Calculated properties

Q: What does PBE+D3(BJ) give for VBrCl [Cm, #8] (uniaxially strained by +0.5% along [100])?
A: The total magnetic moment per atom is 0.00 μB/atom.

Q: What does PBE give for PtCoNi6 intermetallic [P4/mmm, #123]?
A: The total magnetic moment per atom is 0.76 μB/atom.

Task: estimate the vdW-DF result for the magnesium vanadium oxide MgVO3 [Cmcm, #63].
Answer: total magnetic moment per atom 0.20 μB/atom

Q: What does LDA give for the titanium vanadium oxide TiVO4 [Pmn2_1, #31]?
A: The total magnetic moment per atom is 0.17 μB/atom.

Task: estimate the LDA result for the tungsten cobalt nickel silicide W2CoNiSi2 [R-3m, #166].
Answer: total magnetic moment per atom 0.22 μB/atom

Task: estimate the PBEsol result for FeNi [P4/mmm] (on the lattice of FePd).
Answer: total magnetic moment per atom 1.75 μB/atom
Experimentally, unstrained Fe0.5Ni0.5 (alloy, Fm-3m) has a saturation moment per atom of 1.65 μB (magnetisation).

Q: What does r2SCAN give for cubic BaFeO3 [Pm-3m, #221] ((001) in-plane biaxial strain of +0.5%)?
A: The total magnetic moment per atom is 0.80 μB/atom.
When unstrained BaFeO3 (cubic perovskite, Pm-3m) is measured, the saturation moment per atom is 0.7 μB (powder, in a saturating field, magnetisation).

Task: estimate the PBE result for the silver chromium selenide AgCrSe2 [R3m, #160] (+1% (0001) biaxial strain, out-of-plane dimension fixed).
Answer: total magnetic moment per atom 0.75 μB/atom
Measurements on unstrained AgCrSe2 (hexagonal delafossite-type, polar R3m) find a saturation moment per atom of 0.7 μB (single crystal, in a saturating field, pulsed-field magnetization).

Q: What does LDA give for the lanthanum iron silicide LaFe3Si2 [P6/mmm, #191] (ferromagnetic (0001) planes stacked antiferromagnetically)?
A: The total magnetic moment per atom is 0.00 μB/atom.

Q: What does PBEsol give for CrPdOSe [Pm, #6] (uniaxially strained by +3% along [100])?
A: The total magnetic moment per atom is 0.00 μB/atom.

Task: estimate the PBE result for Co7GeSi [P3m1, #156] (under 9 GPa pressure).
Answer: total magnetic moment per atom 0.93 μB/atom

Q: What does PBE give for HFeSe2 [Pnnm, #58] (+2% (001) biaxial strain, out-of-plane dimension fixed)?
A: The total magnetic moment per atom is 0.27 μB/atom.

Task: estimate the PBEsol result for FeRuCo6Si8 [R3].
Answer: total magnetic moment per atom 0.10 μB/atom

Q: What does PBE give for Co2GeSi [P2_1/m, #11]?
A: The total magnetic moment per atom is 0.13 μB/atom.

Task: estimate the PBEsol result for the titanium chromium carbide TiCr4C5 [R-3m, #166].
Answer: total magnetic moment per atom 0.43 μB/atom

Q: What does PBEsol give for the lanthanum cerium hydride LaCeH6 [R-3m, #166] ((11-20) in-plane biaxial strain of -3.6%)?
A: The total magnetic moment per atom is 0.12 μB/atom.

Q: What does LDA give for YTiFe4 intermetallic [F-43m, #216] (lattice fixed to that of YHfFe4) (remark: doubtful)?
A: The total magnetic moment per atom is 0.95 μB/atom.

Q: What does revPBE give for FeCoPtNi intermetallic [Pmmm, #47] (+1.8% shear, axes [001] and [010])?
A: The total magnetic moment per atom is 1.44 μB/atom.
When unstrained Fe0.25Co0.25Ni0.25Pt0.25 (alloy, Fm-3m) is measured, the saturation moment per atom is 1.464 μB (magnetization isotherm at 50 K).

Task: estimate the PBE result for InNi3 [Cmmm] (on the lattice of PdNi3).
Answer: total magnetic moment per atom 0.09 μB/atom

Q: What does PBEsol give for spinel NiIn2O4?
A: The total magnetic moment per atom is 0.29 μB/atom.

Task: estimate the PBE result for Fe2Pt3Ni3 intermetallic [P-4m2, #115] ((001) in-plane biaxial strain of -1%).
Answer: total magnetic moment per atom 1.19 μB/atom

Q: What does LDA give for the tin iron germanide SnFeGe [Ima2, #46] (moments aligned ferromagnetically)?
A: The total magnetic moment per atom is 0.44 μB/atom.

Q: What does PBE+U give for the barium titanium chromium oxide Ba5Ti4CrO15 [Cmmm, #65]?
A: The total magnetic moment per atom is 0.09 μB/atom.

Task: estimate the PBE result for the iron silicide Fe5Si3 [P6_3/mcm, #193] ((0001) in-plane biaxial strain of +1%).
Answer: total magnetic moment per atom 1.02 μB/atom
Measurements on unstrained Fe5Si3 (D8_8 (Mn5Si3 type), P63/mcm) find a saturation moment per atom of 0.606 μB (0 K).

Q: What does HSE03 give for the zirconium vanadium sulfide ZrVS4 [P-6m2, #187] ((0001) in-plane biaxial strain of -1%)?
A: The total magnetic moment per atom is 0.17 μB/atom.

Q: What does PBE give for a sheet of VNbSe4?
A: The total magnetic moment per atom is 0.33 μB/atom.

Q: What does PBEsol give for cubic perovskite SrMnO3 (lattice fixed to that of SrVO3)?
A: The total magnetic moment per atom is 0.60 μB/atom.

Task: estimate the PBE+rVV10L result for NiAs-type FeTe.
Answer: total magnetic moment per atom 0.75 μB/atom

Q: What does PBEsol give for Co3Au intermetallic [Pm-3m, #221]?
A: The total magnetic moment per atom is 1.32 μB/atom.

Task: estimate the LDA result for BiPFe2O6 [R3m, #160] (moments aligned ferromagnetically).
Answer: total magnetic moment per atom 0.60 μB/atom

Task: estimate the PBEsol result for the strontium manganese iron oxide Sr2MnFeO6 [P4/mmm, #123] ((100) in-plane biaxial strain of -1.6%).
Answer: total magnetic moment per atom 0.65 μB/atom

Q: What does HSE06 give for Rb4CuPBr3 [P-6m2] (remark: doubtful: the k-mesh, or the interpolation on it, may be too coarse)?
A: The total magnetic moment per atom is 0.00 μB/atom.